DFT results

PET-OMat-S (machine-learned potential) run on Fe2Hf3Si4 (space group #12) (remark: without LO-TO splitting) finished: highest Γ-point phonon frequency = 465 1/cm
MACE-MPA-0 (machine-learned potential) run on BeCu2GeSe4 (space group #40) (remark: without LO-TO splitting) finished: highest Γ-point phonon frequency = 522 1/cm
PET-MAD-S 1.6 (machine-learned potential) run on CaZnSSe (space group #160) (remark: without LO-TO splitting) finished: highest Γ-point phonon frequency = 301 1/cm
SevenNet-l3i5 (machine-learned potential) run on HgSc2Zr (space group #123) (remark: without LO-TO splitting) finished: highest Γ-point phonon frequency = 171 1/cm
PET-OMat-S (machine-learned potential) run on V8Cr (space group I4/mmm) (remark: without LO-TO splitting) finished: highest Γ-point phonon frequency = 244 1/cm
r2SCAN run on Ag2SnSTe2 (space group #156) (remark: without LO-TO splitting) finished: highest Γ-point phonon frequency = 198 1/cm
PBEsol run on Mg3CdPbSeTe4 (space group #8) (remark: without LO-TO splitting) finished: highest Γ-point phonon frequency = 266 1/cm
HSE12 run on Zr4PdNi (space group I422) (remark: without LO-TO splitting) finished: highest Γ-point phonon frequency = 220 1/cm
PBEsol run on Nb3Ru4Ag (space group I4/mmm) (remark: without LO-TO splitting) finished: highest Γ-point phonon frequency = 254 1/cm
HSE06+D3 run on urea (CH4N2O), P = 6 GPa (remark: without LO-TO splitting) finished: highest Γ-point phonon frequency = 3638 1/cm; vs expt.: CH4N2O (P-421m): highest zone-centre phonon = 3453 cm⁻¹ (film, FTIR transmission)
rev-vdW-DF2 run on RhTeBr (space group #156) (remark: without LO-TO splitting) finished: highest Γ-point phonon frequency = 239 1/cm
PBEsol run on ScHfFeGe2 (space group #12) (remark: without LO-TO splitting) finished: highest Γ-point phonon frequency = 345 1/cm
PET-OMAD-S (machine-learned potential) run on In3Al3As2Sb4 (space group #156) (remark: without LO-TO splitting) finished: highest Γ-point phonon frequency = 337 1/cm
PET-OMAD-S+D3(BJ) (machine-learned potential) run on gray As (space group #166), [1-100] axis strained uniaxially by -2% (remark: doubtful: it relaxed to a cell whose proportions differ from the given one's by over 8%; without LO-TO splitting) finished: highest Γ-point phonon frequency = 228 1/cm; vs expt.: unstrained As (R-3m): highest zone-centre phonon = 257 cm⁻¹ (A1g mode, crystalline As, Raman spectroscopy)
PBEsol run on Ba2In (space group #189) (remark: without LO-TO splitting) finished: highest Γ-point phonon frequency = 104 1/cm
SevenNet-0 (machine-learned potential) run on MoCo5 (space group #65) (remark: without LO-TO splitting) finished: highest Γ-point phonon frequency = 260 1/cm